Computed values

Compound; Space group; System; measured; Theory; Remark; Highest Γ-point phonon frequency [cm⁻¹]
ZnGeN2; P63/mmc; -; ZnGeN2 (Pna21): highest zone-centre phonon 785.9 cm⁻¹ (single crystal, polarized micro-Raman); HSE; without LO-TO splitting; 1022
Ti2Si3C5; P3m1, No. 156; on the lattice of W2Si3C5; -; GGA-PBEsol; without LO-TO splitting; 797
MnSnAl; P42/mmc, No. 131; on the lattice of MnGaAl; -; HSE12s; "doubtful; without LO-TO splitting"; 346
Al2SiTe; I-42d, No. 122; +0.75% shear strain between [001] and [100]; -; GGA-PBEsol; without LO-TO splitting; 464
AlAg2InO4; P-3m1, No. 164; -; -; r²SCAN; without LO-TO splitting; 701
Au3SbSeTe3; R3m, No. 160; -; -; optB88-vdW; without LO-TO splitting; 140
In2Ga4PAs5; Pmm2, No. 25; -1.2% uniaxial strain along [001]; -; SevenNet-l3i5+D3(BJ) (machine-learned potential); without LO-TO splitting; 348
GeSb2Te4; R3m, No. 160; -; GeSb2Te4 (alloy, R-3m): highest zone-centre phonon 172.5 cm⁻¹ (film, Raman scattering at 633 nm); rVV10; without LO-TO splitting; 171
In2AlGaTe4; I-42m, No. 121; -; -; r²SCAN; without LO-TO splitting; 315
HfTi5W2Zn4; I4/mmm; -; -; r²SCAN; without LO-TO splitting; 276
MoWSe4; P-6m2, No. 187; -; -; HSE06+D3(BJ); without LO-TO splitting; 377
Mg2Hg4Se5Te; P3m1, No. 156; on the lattice of Mg2Cd4Se5Te; -; PET-OMat-S (machine-learned potential); without LO-TO splitting; 271
Ta3Nb2W; Cmmm, No. 65; -; -; PET-MAD-S 1.6 (machine-learned potential); without LO-TO splitting; 177
PtPbS; Pca21, No. 29; -; -; GGA-PBEsol; without LO-TO splitting; 319
NaGaO2; I-42d, No. 122; -; -; HSE; without LO-TO splitting; 748
Ag2PbGeCl6; R3, No. 146; -; -; GGA-PBEsol; without LO-TO splitting; 242
Y4NbV3Si4; I-42m, No. 121; on the lattice of Sc4NbV3Si4; -; SevenNet-l3i5 (machine-learned potential); without LO-TO splitting; 388
SrRuPb2O6; R-3; -; -; GGA-PBEsol; without LO-TO splitting; 666
V2ZnN; P63/mmc, No. 194; -; -; SG4; without LO-TO splitting; 673
Lu2MnCo2; Immm, No. 71; -; -; MACE-MPA-0 (machine-learned potential); without LO-TO splitting; 208
AuAg2; C2/m, No. 12; -2.25% biaxial strain in the (001) plane, other dimensions held; -; EAM (force field); without LO-TO splitting; 188
BaLaAgS3; Cmcm, No. 63; +3% uniaxial strain along [001]; -; HSE; without LO-TO splitting; 265
SiSe2; P-3m1, No. 164; on the lattice of SiS2; unstrained SiSe2 (bulk chain structure of edge-sharing tetrahedra, Ibam): highest zone-centre phonon 515 cm⁻¹ (Raman); vdW-DF3-opt2; without LO-TO splitting; 496
Cr2Rh; Fd-3m, No. 227; -; -; DFT-LDA; without LO-TO splitting; 302